Ag2LiNaSe4Zn2 (C222) was studied in HSE06, where its cell volume per atom equals 29.9 Å3/atom. Mo2N5Nb3 (P-6m2) was studied in GGA-PBEsol, where its cell volume per atom equals 10.4 Å3/atom. Within r²SCAN, cesium hexafluorobromate (R-3m) is found to have a cell volume per atom of 18.8 Å3/atom. Experiment gives CsBrF6 (R-3) a volume of 17.48 Å³/atom (diffraction). Within BLYP, H5LiRb4 (R-3m) is found to have a cell volume per atom of 24.5 Å3/atom. Within r²SCAN, SnTi3 (Pm-3m) ((001)-plane biaxial strain: -0.8%) is found to have a cell volume per atom of 17.9 Å3/atom. Al2Cs2S3Se (Pm) was studied in r²SCAN, where its cell volume per atom equals 35.6 Å3/atom. Within r2SCAN+rVV10, Hf6Se3Te (Amm2) ((001)-plane biaxial strain: +1.5%) is found to have a cell volume per atom of 22.6 Å3/atom. Within LDA, Ca2SrTe3 (P-3m1) is found to have a cell volume per atom of 31.5 Å3/atom. molybdenum diboride (Pmmn) was studied in PET-OMAD-S (machine-learned potential), where its cell volume per atom equals 9.3 Å3/atom. Experimentally, MoB2 (P6/mmm) has a volume of 8.14 Å³/atom (diffraction). CuRhTe4 (P2/m) was studied in HSE06, where its cell volume per atom equals 25.5 Å3/atom. Within r2SCAN+rVV10, CHf2N3Ti2 (P-3m1) is found to have a cell volume per atom of 10.7 Å3/atom. Within GGA-PBEsol, Al3Ga5O20Si4 (P1) (remark: doubtful: the cell isn't fully relaxed) is found to have a cell volume per atom of 11.4 Å3/atom. Within LDA, CdCu2HfSe2Te2 (Fmm2) ((001)-plane biaxial strain: +1%) is found to have a cell volume per atom of 25.4 Å3/atom. Within HSE06, La3LuO6 (P3m1) (at 10 GPa) is found to have a cell volume per atom of 14.4 Å3/atom. HfOSc2W (P4/mmm) was studied in r²SCAN, where its cell volume per atom equals 16.6 Å3/atom. AuBiTe2 (R-3m) was studied in GGA-PBEsol, where its cell volume per atom equals 38.6 Å3/atom. sodium hexafluorozirconate (P-31m) was studied in r²SCAN, where its cell volume per atom equals 13.8 Å3/atom. When Na2ZrF6 (P21/c) is measured, the volume is 13.34 Å³/atom (diffraction). Within LDA, Ga3IrRh2 (P4/mmm) is found to have a cell volume per atom of 13.3 Å3/atom. PtSe3TeZr (P3m1) was studied in rVV10, where its cell volume per atom equals 25.5 Å3/atom. wurtzite beryllium sulfide (P63mc) (under an applied pressure of 8 GPa) was studied in PET-OMat-S (machine-learned potential), where its cell volume per atom equals 13.5 Å3/atom. AgNaTe (Cmme) was studied in GGA-PBEsol, where its cell volume per atom equals 30.4 Å3/atom. Within rVV10, HgI2O2Pb2 (C2/m) is found to have a cell volume per atom of 26.6 Å3/atom. Within PET-MAD-S 1.6 (machine-learned potential), diamond cubic tin ((001)-plane biaxial strain: +3%) is found to have a cell volume per atom of 36.6 Å3/atom. Experiment gives unstrained Sn (Fd-3m) a volume of 34.19 Å³/atom (diffraction). Within r²SCAN, AuHg2InTe4 (I-42m) is found to have a cell volume per atom of 34.4 Å3/atom.